Ga₄Ba₃Ge₂H₄ (space group P3m1); HSE06; theoretical Eg: 0.00 eV
Bi₂S₃ (space group R3̄m); HSE06+D3; theoretical Eg: 1.11 eV [lab value: Bi2S3 (orthorhombic, Pnma): band gap = 1.3 eV]
γ′-Fe4C (space group Pm-3m), species: O2; r²SCAN; −ΔE_rxn for O₂ uptake: 5.74 eV per molecule; O₂ uptake by weight in the first reaction step: 36.2 %
Pt₄Hf₃Sb₄ (space group I4̄2m), start: r²SCAN; G0W0 from r2SCAN; minimum direct band gap Eg (G0W0 on r2SCAN): 1.71 eV; energy difference between the lowest direct and fundamental quasiparticle gaps (G₀W₀, r²SCAN starting point): 0.48 eV
Pt₂La₂GeSi₅ (space group P4mm); PBEsol; density: 7.99 g cm⁻³; total density of states (TDOS) at EF: 0.27 per eV per atom
RbGeBr₃ (space group P2₁2₁2₁); r2SCAN+rVV10; mean atomic volume: 32.5 Å³ per atom [lab value: RbGeBr3 (Pna21): volume = 34.80 Å³/atom (diffraction)]
ThTiGeO6 (space group Cm); PBEsol; magnetic moment: 0.00 μB/atom
AlAuLa (space group Imm2); r²SCAN; mean atomic volume: 23.7 Å³ per atom